DFT results

| compound | space group | functional | mean atomic volume [Å3/atom] | lab value |
|---|---|---|---|---|
| GeS | No. 186 | HSE06+D3 | 26.2 | GeS (Pnma): volume = 20.54 Å³/atom (diffraction) |
| Nb2InN | P63/mmc | r²SCAN | 15.6 | - |